First-principles data

At the PBEsol level, α-lithium aluminum oxide in #166 ((11-20) in-plane biaxial strain of -0.8%) shows a calculated smallest direct gap of 6.558 eV. At the PBEsol level, Cu2Se2Tl in #139 (remark: without LO-TO splitting) shows a top optical phonon of 201 cm⁻¹. According to Stillinger-Weber (force field), Zn2STe in R3m (-0.5% uniaxial strain along [0001]) has an energy relative to the unstrained cell of 0.184 meV/atom and a uniaxial stress, positive in tension of -0.489 GPa. According to PBEsol, gallium(III) phosphide (GaP) has a hole mass (harmonic mean over directions) of 0.206 m_e, a shear modulus (Hill average) of 53.03 GPa, a Young's modulus (Hill average) of 131.7 GPa, an elastic constant C11 of 134.5 GPa and an elastic constant C12 of 60.26 GPa. When it is measured, the hole mass is 0.67 m_e (sphalerite), the shear modulus is 56.5 GPa, the Young's modulus is 140 GPa, the C11 is 140 GPa and the C12 is 62.53 GPa (single crystal, 300 K). At the PBEsol level, rock-salt BaS in Fm-3m shows a bulk modulus of 47 GPa. As measured, BaS (Fm-3m) has a bulk modulus of 55.6 GPa. At the LDA level, Au3Li in #221 shows a volume of 15.6 Å³ per atom. Experimentally, it has a volume of 15.68 Å³/atom (diffraction). According to PBEsol, NTaV in #129 has a density of 11.99 g/cm³, a mean distance to the nearest neighbour of 2.106 Å, a lattice constant a of 3.042 Å, a lattice constant c of 7.360 Å and a mean distance from the V site to its first shell of neighbours of 2.074 Å. At the GFN1-xTB (tight binding) level, zinc-blende Si0.5Ge0.5 ((001) plane strained biaxially by -1.5%, remaining dimensions unchanged) shows an energy relative to the unstrained cell of 5.870 meV/atom and a mean in-plane stress, positive in tension of -2.817 GPa.